Calculated properties

Within rVV10, ZnBiP in P3m1 is found to have a volume of 22.6 Å3/atom. intermetallic TaNb₂Ni₂Al₇ in Cm was studied in PBEsol, where its volume equals 14.9 Å3/atom. Experimentally, CaMoO4 (I41/a) has a volume of 12.99 Å³/atom (298 K, diffraction). Within LDA, scheelite-type CaMoO₄ in I4₁/a is found to have a volume of 12.2 Å3/atom. PtIn₂GeO₆ in R3 (+2.4% [0001] uniaxial strain) was studied in r2SCAN, where its volume equals 12.0 Å3/atom. Within PBEsol, MgTaRu2 in Fm-3m is found to have a volume of 14.9 Å3/atom. intermetallic BaZnBi₂ in I4/mmm was studied in MACE-MPA-0 (machine-learned potential) (remark: doubtful: it relaxed to a cell whose proportions differ from the given one's by over 8%), where its volume equals 33.1 Å3/atom. Within PBEsol, cesium tantalum oxide (Cs₃TaO₄) in I4̄2m is found to have a volume of 26.9 Å3/atom. Measurements on Mo (Im-3m) find a volume of 15.59 Å³/atom (diffraction). Mo in Fm-3m was studied in EAM (force field), where its volume equals 17.5 Å3/atom.